First-principles data

Q: What does r2SCAN+D3(BJ) give for ReVMo2S8 (space group No. 44)?
A: The atomic volume is 18 A^3/atom.

Task: estimate the LAK result for Pd3Sc2Y (space group No. 123) (+0.8% biaxial strain in the (001) plane).
Answer: DOS within ~0.2 eV of E_F 0.589 states/eV per atom

Q: What does vdW-DF3-opt2 give for cubic NbKO3?
A: The atomic volume is 13 A^3/atom.
Experimentally, NbKO3 (P4mm) has a volume of 12.98 Å³/atom (diffraction).

Q: What does DFT (PBEsol) give for LaAcBa2O4I2 (space group No. 8) (remark: doubtful)?
A: The electron effective mass m* is 0.48 m_e.

Task: estimate the rev-vdW-DF2 result for CN2OSe2 (space group No. 19).
Answer: formation energy per atom 0.4 eV atom⁻¹

Task: estimate the MACE-MPA-0 (machine-learned potential) result for YCu7O12 (space group Im-3).
Answer: atomic volume 10 A^3/atom

Q: What does BEEF-vdW give for HgNaN3O6 (space group No. 146) (remark: doubtful)?
A: The reciprocal of the direction-averaged inverse hole effective mass is 2.694 m_e.

Q: What does DFT (LDA) give for ScIrAl (space group P-62m)?
A: The formation energy per atom is -0.9 eV atom⁻¹.

Task: estimate the DFT (PBEsol) result for Al5GaIr6 (space group No. 65).
Answer: lowest optical phonon frequency at Γ (imaginary shown as negative) 102.1 cm^-1

Q: What does DFT (r2SCAN) give for Hf2GeSi2 (space group P4/mbm)?
A: The formation energy per atom is -0.3 eV atom⁻¹.

Q: What does DFT (r2SCAN) give for Al3CoRh2Hf3 (space group No. 189)?
A: The formation energy per atom is -0.8 eV atom⁻¹.

Task: estimate the rVV10 result for C8H18As2O4 (space group No. 12) (remark: doubtful).
Answer: reciprocal of the direction-averaged inverse hole effective mass 3.537 m_e